According to vdW-DF, intermetallic Mg2NbPd3 [P4/mmm, #123] has a density of states within about 0.2 eV of the Fermi energy of 0.435 states/eV per atom.
At the r2SCAN+rVV10 level, LiNi2P2 [I4/mmm] (+4.5% biaxial strain in the (001) plane, other dimensions held) shows a density of states within about 0.2 eV of the Fermi energy of 0.520 states/eV per atom.
According to HISS+SOC, intermetallic Ru2CuAl3 [Cmmm, #65] has a density of states within about 0.2 eV of the Fermi energy of 0.192 states/eV per atom.
At the AM05 level, intermetallic NbPdPt [Imm2, #44] (in the NbCoPd lattice) shows a density of states within about 0.2 eV of the Fermi energy of 0.586 states/eV per atom and an average Fermi velocity of 4.249 10⁵ m/s.
According to DFT-r2SCAN, B19 TiAu [Pmma] has a density of states within about 0.2 eV of the Fermi energy of 0.756 states/eV per atom, an average Fermi velocity of 3.618 10⁵ m/s, an electron spin polarization in an energy window around EF of 6.41 % and a highest spin magnetic moment among all atomic sites of 0.992 μB. Measurements on it find an ordered moment of 0.15 μB (orthorhombic Pmma, for Ti, neutron diffraction).
According to PBEsol+SOC, intermetallic MoHfFeAl [P4mm, #99] has a density of states within about 0.2 eV of the Fermi energy of 0.905 states/eV per atom, a highest spin magnetic moment among all atomic sites of 1.110 μB and a maximum on-site orbital magnetic moment (absolute value) of 0.032 μB.
At the HISS+SOC level, intermetallic LaIrIn5 [P4/mmm, #123] shows a density of states within about 0.2 eV of the Fermi energy of 0.296 states/eV per atom.
According to OFR2, intermetallic NiCu2Sn4 [C2/m, #12] has a density of states within about 0.2 eV of the Fermi energy of 0.351 states/eV per atom.
At the DFT-PBEsol level, NaRhF6 [R-3] (-1.6% biaxial strain in the (0001) plane) shows a density of states within about 0.2 eV of the Fermi energy of 0.908 states/eV per atom, an electron spin polarization in an energy window around EF of -100 %, a highest spin magnetic moment among all atomic sites of 1.032 μB, a total energy per atom referenced to zero strain of 0.056 meV per atom and a half-trace of the in-plane stress tensor (compression negative) of -0.109 GPa.
At the DFT-PBEsol level, L12 NbRu3 shows a density of states within about 0.2 eV of the Fermi energy of 1.067 states/eV per atom and an average Fermi velocity of 4.977 10⁵ m/s.
According to DFT-r2SCAN, Ta2VCo2Cu [C2/m] has a density of states within about 0.2 eV of the Fermi energy of 1.048 states/eV per atom.
According to DFT-PBEsol, tungsten diarsenide [P6_422, #181] (in the TaAs2 lattice) (remark: doubtful) has a density of states within about 0.2 eV of the Fermi energy of 0.621 states/eV per atom.
At the AM05 level, Ta2Pt [I4/mmm] shows a density of states within about 0.2 eV of the Fermi energy of 0.959 states/eV per atom and an average Fermi velocity of 3.903 10⁵ m/s.
According to mBEEF, intermetallic Zn2GaAl [C2/m, #12] (under an applied pressure of 12 GPa) has a density of states within about 0.2 eV of the Fermi energy of 0.274 states/eV per atom and an average Fermi velocity of 14.28 10⁵ m/s.
According to r2SCAN+rVV10, SrRh2SiAs [I4mm, #107] has a density of states within about 0.2 eV of the Fermi energy of 0.516 states/eV per atom.
According to MGGAC, B19 VPt [Pmma, #51] (uniaxial ε_[010] = +1.6%, ε⊥ = 0) has a density of states within about 0.2 eV of the Fermi energy of 1.046 states/eV per atom and an average Fermi velocity of 3.136 10⁵ m/s.